Calculated properties

[r²SCAN+D3(BJ)-ATM] CaGe2O5 (P-1, no. 2), +2% biaxial strain in the (100) plane: theoretical band gap = 3.19 eV
[hybrid DFT (HSE06)] SrGeS2 (R-3m, no. 166): theoretical band gap = 2.35 eV
[hybrid DFT (HSE06)] Nb4CN (C2/m, no. 12): theoretical band gap = 0.00 eV
[hybrid DFT (HSE06)] CoNi3Si8 (Pm-3m): theoretical band gap = 0.00 eV
[PBEsol+DMFT] FeAsSiO (P4mm, no. 99) (remark: not the ground state): theoretical band gap = 0.00 eV
[hybrid DFT (HSE06)] Y2LuGaN (P4/mmm, no. 123): theoretical band gap = 0.00 eV
[hybrid DFT (HSE06)] Mg3NiO4 (Pm-3m, no. 221), -1.5% uniaxial strain along [110]: theoretical band gap = 5.04 eV
[hybrid DFT (HSE06)] CdZn3S2Te2 (R3m, no. 160): theoretical band gap = 0.71 eV
[PBEsol+U] NaCuHgSnSe4 (I-4, no. 82), -2.4% biaxial strain in the (110) plane (remark: doubtful: the gap is so narrow that the bands may be crossed or inverted): theoretical band gap = 0.08 eV
[DFT (r2SCAN)] BaCa5HfO8 (Immm): theoretical band gap = 3.95 eV
[HISS] BeZn3STe3 (R3m, no. 160): theoretical band gap = 1.98 eV
[hybrid DFT (HSE06)] Ta3W2Ru (Cmm2, no. 35): theoretical band gap = 0.00 eV
[DFT-LDA] zircon-type LuVO4 (I41/amd), +2.4% uniaxial strain along [001], other dimensions held: theoretical band gap = 2.77 eV; vs measured: unstrained LuVO4 (I41/amd): band gap 3.87 eV (luminescence excitation spectra)
[hybrid DFT (HSE06)] YCo4Ga (F-43m, no. 216), -3% uniaxial strain along [001]: theoretical band gap = 0.00 eV
[HSE06+D3(BJ)] ScBi3Se4Te2 (Cm, no. 8): theoretical band gap = 1.15 eV
[hybrid DFT (HSE06)] YScAl2O6 (R-3, no. 148): theoretical band gap = 6.72 eV
[DFT (r2SCAN)] Nb6Cr (C2/m), -1% uniaxial strain along [100]: theoretical band gap = 0.00 eV
[DFT (r2SCAN)] CsNa2InCl6 (R3): theoretical band gap = 4.15 eV
[HSE06+D3(BJ)] WMo3SSe7 (P3m1, no. 156), at 4.5 GPa: theoretical band gap = 0.75 eV
[DFT (PBEsol)] MgHg2ZnTe4 (P3m1, no. 156), +1.12% shear strain between [11-20] and [0001] (remark: doubtful: the gap is so narrow that the bands may be crossed or inverted): theoretical band gap = 0.09 eV
[rSCAN] VRu3 (Pm-3m, no. 221): theoretical band gap = 0.00 eV
[DFT-LDA] SnSi3 (Cm, no. 8) (remark: doubtful: the gap is so narrow that the bands may be crossed or inverted): theoretical band gap = 0.11 eV
[hybrid DFT (HSE06)] Zr2TiAu (P4/mmm, no. 123), +1.6% biaxial strain in the (100) plane: theoretical band gap = 0.00 eV
[hybrid DFT (HSE06)] La4Ni2Zn2BC (I4/mmm, no. 139): theoretical band gap = 0.00 eV